Calculations on Ni12Ti3V (space group No. 123) with r²SCAN yield a cell volume per atom of 11.3 Å^3/atom. With r²SCAN, we obtain for AlMg2Ru (space group No. 99) a cell volume per atom of 17.1 Å^3/atom. Calculations on O12Rb2ScTe3 (space group No. 166) with r²SCAN yield a cell volume per atom of 15.2 Å^3/atom. Calculations on Al2AuFeIr2Ti2 (space group No. 115) with r²SCAN yield a cell volume per atom of 14.4 Å^3/atom. With r²SCAN, we obtain for δ-Al3FeSi2 (space group No. 60) a cell volume per atom of 14.2 Å^3/atom. Experiment gives IrSbS (Pca21) a volume of 18.23 Å³/atom (diffraction). Calculations on IrSbS (space group Pbca) with r²SCAN yield a cell volume per atom of 19.0 Å^3/atom. Calculations on Ga5Mn (space group No. 140) with r²SCAN yield a cell volume per atom of 16.9 Å^3/atom. With r²SCAN, we obtain for TbPdGa2 (space group Cmcm) a cell volume per atom of 18.4 Å^3/atom. Calculations on Au3Mg4Pd2 (space group No. 12) with r²SCAN yield a cell volume per atom of 16.6 Å^3/atom. With r²SCAN, we obtain for Ag2GaGeLa (space group No. 129) a cell volume per atom of 21.1 Å^3/atom. Calculations on NiS4Zr2 (space group No. 227) with r²SCAN yield a cell volume per atom of 19.4 Å^3/atom. Calculations on MgScSi (space group No. 62) with r²SCAN yield a cell volume per atom of 19.0 Å^3/atom. Calculations on U4Tc7Ge6 (space group Im-3m) with r²SCAN yield a cell volume per atom of 16.9 Å^3/atom. Calculations on Al2PtV (space group No. 123) with r²SCAN yield a cell volume per atom of 14.5 Å^3/atom. With r²SCAN, we obtain for ScTi3Ni4 (space group R-3m) a cell volume per atom of 14.1 Å^3/atom. Calculations on MgRh3Ga2 (space group P4/mmm) with r²SCAN yield a cell volume per atom of 13.9 Å^3/atom. Calculations on AlCrCl6 (space group C2) with r²SCAN+U+rVV10 yield a cell volume per atom of 22.2 Å^3/atom. In the lab, AsCuPbS3 (Pmn21) shows a volume of 22.49 Å³/atom (diffraction). Calculations on seligmannite (AsCuPbS3) with r²SCAN yield a cell volume per atom of 23.1 Å^3/atom. With r²SCAN+rVV10, we obtain for La6PdSb2 (space group P-62m) a cell volume per atom of 31.4 Å^3/atom. With r²SCAN, we obtain for TaNiZn (space group P-62m) a cell volume per atom of 13.7 Å^3/atom. With r²SCAN+rVV10, we obtain for PdPt2Te6 (space group No. 162) a cell volume per atom of 24.8 Å^3/atom. Calculations on Rb2BiMoO4(PO4) (space group Ibca) with r²SCAN yield a cell volume per atom of 17.5 Å^3/atom. Calculations on Al2CsO16P5 (space group No. 7) with r²SCAN yield a cell volume per atom of 13.2 Å^3/atom. Calculations on FeLa3S7Si (space group No. 173) with r²SCAN yield a cell volume per atom of 22.3 Å^3/atom. Calculations on LaY2Mg6 (space group P6/mmm) with r²SCAN yield a cell volume per atom of 27.1 Å^3/atom. Experimentally, Rb2C2O4 (P21/c) has a volume of 16.82 Å³/atom (diffraction). Calculations on Rb2C2O4 (space group P21/c) with r²SCAN yield a cell volume per atom of 16.7 Å^3/atom. With r²SCAN, we obtain for C4PdSc6 (space group No. 63) a cell volume per atom of 15.0 Å^3/atom. With r²SCAN, we obtain for Al3Ba2Si (space group No. 25) a cell volume per atom of 29.8 Å^3/atom. Calculations on ErAl3 (space group Pm-3m) with r²SCAN yield a cell volume per atom of 18.6 Å^3/atom. With r²SCAN, we obtain for In3NO3 (space group No. 166) a cell volume per atom of 13.7 Å^3/atom. Calculations on LaCu8Zn4 (space group I4/mmm) with r²SCAN yield a cell volume per atom of 14.1 Å^3/atom. With r²SCAN, we obtain for Rh4Zn (space group No. 87) a cell volume per atom of 13.6 Å^3/atom.